Pt2TeSe4 (space group P-3); r2SCAN+rVV10; volume per atom 22.8 Å³ per atom
tetragonal SrSc2O2 (space group P4/nmm, tetragonal); r2SCAN; volume per atom 20.3 Å³ per atom
Th2Rh2Ga (space group Immm); r2SCAN; volume per atom 21.3 Å³ per atom
tetragonal Nb4Mn3Ge (space group I4/mmm, tetragonal); r2SCAN; volume per atom 16.2 Å³ per atom
monoclinic Cu2HgSn2O4 (space group Pm, monoclinic); r2SCAN+rVV10; volume per atom 13.3 Å³ per atom
tetragonal LaBiOSeS (space group P4/nmm, tetragonal); vdW-DF3-opt2; volume per atom 23.9 Å³ per atom
triclinic VSbF8 (space group P-1, triclinic); r2SCAN+rVV10; volume per atom 14.0 Å³ per atom
V4MnFe3 (space group P4/mmm); r2SCAN; volume per atom 12.4 Å³ per atom
Mn2Zn (space group I4/mmm); r2SCAN; volume per atom 14.3 Å³ per atom
trigonal Sc3NbN4 (space group P3m1, trigonal); r2SCAN; volume per atom 11.1 Å³ per atom
rhombohedral Ag9Cu3Au4Te6S2 (space group R3, rhombohedral), treated as non-magnetic; r2SCAN+rVV10; volume per atom 21.4 Å³ per atom
orthorhombic Ca3Pd2Zn9 (space group Immm, orthorhombic); r2SCAN; volume per atom 18.0 Å³ per atom
orthorhombic TaPd2Se4 (space group Pmc21, orthorhombic); r2SCAN+rVV10; volume per atom 22.2 Å³ per atom
orthorhombic CaMoO3 (space group Pbcm, orthorhombic); r2SCAN+rVV10; volume per atom 11.8 Å³ per atom; vs experimental value: CaMoO3 (Pnma): volume = 11.84 Å³/atom (diffraction)
triclinic Au2MoCO6 (space group P-1, triclinic); r2SCAN+rVV10; volume per atom 14.9 Å³ per atom
monoclinic Fe2HfSe4 (space group P2/m, monoclinic); r2SCAN+rVV10; volume per atom 20.7 Å³ per atom
cubic ScRu3Ge (space group Fm-3m, cubic); r2SCAN; volume per atom 15.3 Å³ per atom
In2WN4 (space group Pmma); r2SCAN; volume per atom 13.4 Å³ per atom
cubic Fe12ThO20 (space group F23, cubic); r2SCAN+U; volume per atom 14.7 Å³ per atom
monoclinic Li5Mn2P3O6 (space group P2, monoclinic); HSE06; volume per atom 12.6 Å³ per atom
monoclinic ScB3S6 (space group P21/c, monoclinic); r2SCAN+rVV10; volume per atom 19.2 Å³ per atom
MnPt4Ag (space group P4/mmm); r2SCAN; volume per atom 15.4 Å³ per atom
InTiWN2 (space group Amm2); r2SCAN; volume per atom 13.9 Å³ per atom
monoclinic Ti2MnNiGe2 (space group P21/m, monoclinic); r2SCAN+rVV10; volume per atom 14.2 Å³ per atom
monoclinic GeBPO5 (space group P21/c, monoclinic); r2SCAN+rVV10; volume per atom 12.0 Å³ per atom
triclinic Cu5Si3 (space group P1, triclinic), treated as non-magnetic; r2SCAN; volume per atom 12.8 Å³ per atom
hexagonal InNb3O6 (space group P6322, hexagonal); r2SCAN; volume per atom 12.4 Å³ per atom
tetragonal ordered MgTe0.5Se0.5 (space group P-4m2, tetragonal); r2SCAN+rVV10; volume per atom 29.5 Å³ per atom
Li3MgFe4As4 (space group Pmm2); r2SCAN; volume per atom 15.8 Å³ per atom
sudovikovite (platinum(IV) selenide); r2SCAN+rVV10; volume per atom 21.2 Å³ per atom; vs experimental value: volume = 20.18 Å³/atom (diffraction)
trigonal ScGe3As5 (space group P3m1, trigonal); r2SCAN+rVV10; volume per atom 23.3 Å³ per atom
cubic Rh3F4 (space group Pm-3n, cubic); r2SCAN; volume per atom 13.9 Å³ per atom